PBEsol predicts that InGa2As2Sb (space group Imm2) has a formation energy of -0.18 eV per atom.
LDA gives Y2ScGaN4 (space group R3m) a computed smallest direct gap of 1.238 eV.
PBE gives Ba2TiRuO6 (space group P4/mmm, #123) (+1.5% biaxial strain in the (100) plane) a lattice constant c of 8.239 Å, a density of 6.470 g/cm³, a mean distance to the nearest neighbour of 2.176 Å, a shortest distance from Ti to its first shell of neighbours of 1.984 Å, a longest distance from Ti to its first shell of neighbours of 2.040 Å and a strain normal to the (100) plane of -1.272 %.
LDA gives Sr2TiMoS6 (space group I4/m) a density of states within about 0.2 eV of the Fermi level of 0.513 states/eV per atom and a largest spin moment on one atom of 0.000 μB.
HSE06 gives Pd2TeSeS2 (space group Pc, #7) (+3.6% uniaxial strain along [001], other dimensions held) a computed smallest direct gap of 1.825 eV.
PBEsol gives Cu6SnSi (space group Pmm2, #25) a formation energy of -0.05 eV per atom.
PBEsol gives Zn6Se5Te (space group P3m1, #156) a density of 5.441 g/cm³, a mean distance to the nearest neighbour of 2.454 Å, a lattice constant a of 4.029 Å, a lattice constant c of 19.86 Å and a mean distance from the Zn site to its 4 nearest neighbours of 2.473 Å.
GFN1-xTB (tight binding) predicts that WMo3S8 (space group Pmm2, #25) (remark: doubtful: it relaxed to a cell whose proportions differ from the given one's by over 8%) has a bulk modulus of 56 GPa.
PET-OMat-S (machine-learned potential) gives Rb2SrPbBr6 (space group P21/c, #14) (-3.6% uniaxial strain along [100]) a volume of 39.3 Å³ per atom.
SCAN predicts that NaSb (space group P4/mmm, #123) (remark: doubtful) has a density of states within about 0.2 eV of the Fermi level of 0.292 states/eV per atom.
As measured, AgTe (Pnma) has a volume of 25.74 Å³/atom (diffraction). PBE gives AgTe (space group P63/mmc, #194) a volume of 25.5 Å³ per atom.
LDA gives Ga2NAs (space group Cm, #8) (on the lattice of Ga2NP) a density of states within about 0.4 eV of the Fermi level of 0.053 states/eV per atom.
MACE-MPA-0 (machine-learned potential) predicts that LiCuTa2O6 (space group R32, #155) has a formation energy of -2.51 eV per atom.
MACE-MPA-0 (machine-learned potential) gives YMn3Nb3Ge6 (space group P6mm, #183) (-0.8% biaxial strain in the (0001) plane) an energy relative to the unstrained cell of 1.727 meV/atom and a mean in-plane stress, positive in tension of -2.043 GPa.
In experiments on HgTe (F-43m), the longitudinal speed of sound is 2.76 km/s (298 K) and the Debye temperature is 147 K. PET-OMAD-S (machine-learned potential) gives rock-salt mercury telluride (space group Fm-3m, #225) a longitudinal speed of sound in a polycrystal of 2.637 km/s, a transverse speed of sound in a polycrystal of 1.272 km/s and an elastic Debye temperature of 141.9 K.
r²SCAN predicts that WMoS4 (space group R3m, #160) (+1.5% biaxial strain in the (0001) plane) has an electron effective mass of 0.62 electron masses.
PBE gives Cd2SiO4 (space group Pbam) a lowest optical phonon at the zone centre (negative if imaginary) of 80.17 cm⁻¹.
PBE gives Ti2CoCu (space group P4/mmm, #123) (+1% biaxial strain in the (100) plane) a density of states within about 0.2 eV of the Fermi level of 1.209 states/eV per atom, a spin polarisation near the Fermi level of 9.65 %, a largest spin moment on one atom of 0.774 μB, an energy relative to the unstrained cell of 1.163 meV/atom and a mean in-plane stress, positive in tension of 1.325 GPa.
WC predicts that BaSrHf2O6 (space group Fm-3m, #225) has a computed smallest direct gap of 3.571 eV.
HSE03 gives an isolated sheet of AsSbSTe2 a computed smallest direct gap of 1.333 eV.
PBE predicts that BiAuNiSn (space group P3m1) has a formation energy of -0.12 eV per atom.
PBE gives YScAl2O6 (space group P21/c, #14) (remark: doubtful) a hole mass (harmonic mean over directions) of 1.536 m_e.
WC predicts that ZrWSiN (space group R3m, #160) has a computed band gap of 0.00 eV.
LAK gives WBiO4 (space group I41/a) a density of states within about 0.4 eV of the Fermi level of 0.421 states/eV per atom.
HSE06 gives InAlSbAs (space group Pmm2, #25) a computed band gap of 0.73 eV.
CHGNet 0.3.0 (machine-learned potential) predicts that CdNiO2 (space group R-3m, #166) has an elastic constant C44 of 21.39 GPa, a Poisson's ratio (Hill average) of 0.415, a longitudinal speed of sound in a polycrystal of 4.461 km/s, a transverse speed of sound in a polycrystal of 1.702 km/s and an elastic Debye temperature of 254.8 K.
HSE06@PBE predicts that Al2PSb (space group R3m, #160) (+3.6% shear strain between [1-100] and [11-20]) has a computed band gap of 0.79 eV.
PET-OMAD-S (machine-learned potential) gives GaBP2 (space group P3m1, #156) a bulk modulus of 109 GPa.
PET-OMat-S (machine-learned potential) predicts that CoNi2B3 (space group Amm2, #38) (remark: without LO-TO splitting) has a highest zone-center phonon of 750 cm⁻¹.
SevenNet-0 (machine-learned potential) predicts that hexagonal titanium diboride (+2.25% shear strain between [0001] and [1-100]) has a lowest optical phonon at the zone centre (negative if imaginary) of 345.0 cm⁻¹.
PBE predicts that BST50 (space group R3m, #160) (-1% biaxial strain in the (0001) plane) has a strain normal to the (0001) plane of 0.393 %.
PET-OMAD-S (machine-learned potential) gives Na2AgInP2 (space group P-4m2) an elastic constant C44 of 17.21 GPa, a Poisson's ratio (Hill average) of 0.313, a longitudinal speed of sound in a polycrystal of 3.928 km/s, a transverse speed of sound in a polycrystal of 2.049 km/s and an elastic Debye temperature of 247.3 K.